{"formula": "Ca2MnO3(PO4)", "sg": "Cm, no. 8", "xc": "r²SCAN+U", "gap slope with pressure [meV/GPa]": 34.8, "calculated gap slope with log volume [eV]": -2.48, "calculated least direct gap slope with log volume [eV]": -2.44, "log moment slope with log volume": -0.16, "hydrostatic bulk modulus [GPa]": 71.2}
{"formula": "Er(SO4)(OH)", "sg": "P21/c, no. 14", "xc": "r2SCAN", "remark": "4f levels left out", "gap slope with pressure [meV/GPa]": 58.3, "calculated gap slope with log volume [eV]": -4.25, "calculated least direct gap slope with log volume [eV]": -4.25, "hydrostatic bulk modulus [GPa]": 72.9}
{"formula": "Cu2GeO3", "sg": "Cc, no. 9", "xc": "r2SCAN", "gap slope with pressure [meV/GPa]": 16.6, "calculated gap slope with log volume [eV]": -1.20, "calculated least direct gap slope with log volume [eV]": -0.94, "hydrostatic bulk modulus [GPa]": 72.6}
{"formula": "BaSrMgS3", "sg": "Pnma", "xc": "r²SCAN+rVV10", "gap slope with pressure [meV/GPa]": -36.8, "calculated gap slope with log volume [eV]": 1.85, "calculated least direct gap slope with log volume [eV]": 1.85, "hydrostatic bulk modulus [GPa]": 50.2}
{"formula": "Co2FeF6", "sg": "P42/mnm, no. 136", "xc": "r²SCAN+U", "gap slope with pressure [meV/GPa]": -7.9, "calculated gap slope with log volume [eV]": 0.90, "calculated least direct gap slope with log volume [eV]": 0.88, "log moment slope with log volume": 0.06, "hydrostatic bulk modulus [GPa]": 114}
{"formula": "Ca3Fe2Si3O12 garnet", "experiment": "bulk modulus 159 GPa (andradite (garnet), single crystal, single-crystal X-ray diffraction)", "xc": "r²SCAN+U", "gap slope with pressure [meV/GPa]": 9.8, "calculated gap slope with log volume [eV]": -1.52, "calculated least direct gap slope with log volume [eV]": -1.54, "log moment slope with log volume": 0.01, "hydrostatic bulk modulus [GPa]": 155}
{"formula": "C10H10N6", "sg": "P-1, no. 2", "xc": "r²SCAN+rVV10", "gap slope with pressure [meV/GPa]": -94.8, "calculated gap slope with log volume [eV]": 0.97, "calculated least direct gap slope with log volume [eV]": 1.02, "hydrostatic bulk modulus [GPa]": 10.3}
{"formula": "Ga2S3", "sg": "Cm", "experiment": "Ga2S3 (Cc): bulk modulus 47 GPa (powder, high-pressure X-ray diffraction)", "xc": "r²SCAN+rVV10", "gap slope with pressure [meV/GPa]": 102, "calculated gap slope with log volume [eV]": -2.66, "calculated least direct gap slope with log volume [eV]": -2.73, "hydrostatic bulk modulus [GPa]": 26.0}